{"compound": "ordered Ga2.5Al2.5C3As", "space_group": "P3m1", "method": "GGA-PBEsol", "average volume per atom [A^3/atom]": 14}
{"compound": "VZr2CN2", "space_group": "Immm", "method": "GGA-PBE", "enthalpy of formation [eV per atom]": -1.2}
{"compound": "AgInSn2", "space_group": "P-6m2", "system": "-1% uniaxial strain along [11-20]", "method": "LDA", "average volume per atom [A^3/atom]": 25}
{"compound": "anatase-type zirconia", "space_group": "I4_1/amd", "system": "+1.5% uniaxial strain along [001]", "method": "PET-OMat-S+D3(BJ) (machine-learned potential)", "average volume per atom [A^3/atom]": 14, "experimental value": "unstrained ZrO2 (P21/c): volume = 11.70 Å³/atom (diffraction)"}
{"compound": "FeB-type TiSi", "space_group": "Pnma", "system": "at 7.5 GPa", "method": "GGA-PBEsol", "unit-cell parameter a [angstrom]": 6.336, "lattice constant b [angstrom]": 3.576, "cell length c [angstrom]": 4.899, "volumetric mass density [g cm⁻³]": 4.545, "mean nearest-neighbour distance [angstrom]": 2.434, "minimum distance from Si to its nearest neighbors [angstrom]": 2.360, "experimental value": "TiSi (Pnma): a = 6.55, b = 3.64, c = 4.99 Å (published cell of synthetic TiSi, on the paper's own axes); TiSi (orthorhombic, Pnma) at ambient pressure: density = 4.24 g/cm³"}
{"compound": "NiAs-type nickel antimonide", "method": "GGA-PBEsol", "enthalpy of formation [eV per atom]": -0.3, "experimental value": "formation enthalpy = -20 kcal/mol (298 K)"}
{"compound": "Mg3ZnSi2O8", "space_group": "R-3m", "method": "PW91", "theoretical smallest direct gap [eV]": 3.730}
{"compound": "Ge2SbGaTe5", "space_group": "P3m1", "system": "+1.5% biaxial strain in the (0001) plane", "method": "rev-vdW-DF2", "average volume per atom [A^3/atom]": 29}